First-principles data

| Crystal | Symmetry | Case | Functional | Remark | Result | experimental value |
|---|---|---|---|---|---|---|
| N$_3$Ti$_4$ | I4$_1$32, #214 | - | r2SCAN | - | density 5.14 g/cm³; energy above competing phases 24 meV/atom; cohesive energy 6.47 eV/atom; states at Fermi level 0.65 per eV per atom | - |
| N$_2$OSc$_3$ | Immm, #71 | - | r2SCAN | - | volume 11.2 Å³ per atom | - |
| (102) CuI$_2$In surface | I$\bar{4}$2d, #122 | - | r2SCAN+rVV10 | perhaps lowered by a distortion | surface energy 0.18 J/m² | - |
| InLaTe$_2$ | R$\bar{3}$m, #166 | - | HSE06 | - | theoretical least direct gap 1.56 eV; theoretical band gap with spin-orbit coupling 0.52 eV | - |
| Hf$_2$N$_4$YZr | R$\bar{3}$m, #166 | - | r2SCAN | - | formation energy -1.95 eV per atom | - |
| KP$_3$Si$_2$ | C2/c, #15 | - | r2SCAN | - | magnetic moment 0.00 μB per atom | - |
| Rb$_2$Se$_{14}$Zn$_{13}$ | P$\bar{4}$m2, #115 | - | r2SCAN+rVV10 | - | volume 23.4 Å³ per atom | - |
| (001) AsBGe$_6$Ni$_{16}$Pt$_{16}$Si$_{24}$ surface | P1, #1 | slab: large | r2SCAN | - | adsorption energy of H2O by r2SCAN -0.66 eV; adsorption energy of NH3 by r2SCAN -1.46 eV; adsorption energy of H2O less that of NH3 by r2SCAN 0.80 eV | - |
| (101) Ga$_2$LiNaTe$_4$ surface | I$\bar{4}$, #82 | against: water | band alignment (HSE06, as a correction to r2SCAN+rVV10) | from the mean of two faces 0.6 eV apart | margin for making hydrogen at pH 7 by HSE06 0.78 eV; margin for making oxygen at pH 7 by HSE06 0.45 eV; limiting margin for splitting neutral water by HSE06 at the most stable face 0.45 eV | - |
| trigonal thallium molybdate | - | - | DD-r2SCANH with spin-orbit coupling | - | excess of the least direct gap over the band gap by DD-r2SCANH 0.17 eV | - |
| CuPt-ordered Ga2AsP | R3m | - | r2SCAN | - | magnetic moment 0.00 μB per atom | - |
| (102) B$_4$Nb$_3$Re$_2$Ti surface | Amm2, #38 | - | LDA | - | surface energy 3.72 J/m² | - |
| HfO$_3$Zn | R3c, #161 | - | HSE06 | - | theoretical least direct gap 5.34 eV; density 8.36 g/cm³; energy above competing phases 73 meV/atom | - |
| BiInO$_6$Te | P312, #149 | - | r2SCAN+rVV10 | - | theoretical band gap 2.63 eV | - |
| ClMgSbSr | P4/nmm, #129 | - | r2SCAN+rVV10 | - | bulk modulus 37 GPa | - |
| V2O3 | P2/c | - | r2SCAN | - | magnetic moment 0.00 μB per atom | - |
| PbSe (lead selenide) | Cmcm, #63 | - | HSE06 | - | theoretical band gap 1.25 eV | PbSe (Fm-3m): band gap 0.26 eV (295 K, optical absorption edge) |
| SiNH | R3m | - | r2SCAN+rVV10 | - | formation energy -0.66 eV per atom | - |
| (211) CsCl-type GaNi surface | - | spin polarisation off | r2SCAN | - | work function 4.74 eV | - |
| (001) LiO$_4$Ti$_3$ surface | Amm2, #38 | slab: large | r2SCAN | - | adsorption energy of OH by r2SCAN -1.77 eV | - |
| 4H-silver | P6$_3$/mmc, #194 | - | r2SCAN+rVV10 | - | shear modulus 32 GPa; Young's modulus 89 GPa | Ag (Fm-3m): shear modulus 29.5 GPa, Young's modulus 82.7 GPa (293 K, isotropic aggregate) |
| O$_6$Sn$_2$Ti | Pbcn, #60 | - | G0W0 with the Bethe-Salpeter equation (from r2SCAN) | only a floor, since the binding energy is only a ceiling | theoretical optical gap by G0W0 and the Bethe-Salpeter equation 4.01 eV; energy of the lowest direct exciton by G0W0 and the Bethe-Salpeter equation 4.01 eV | - |
| PdSeSr | I4/mmm, #139 | - | r2SCAN | - | magnetic moment 0.00 μB per atom | - |
| Al$_2$CuN$_4$P | I$\bar{4}$2m, #121 | - | r2SCAN | - | formation energy -1.00 eV per atom | - |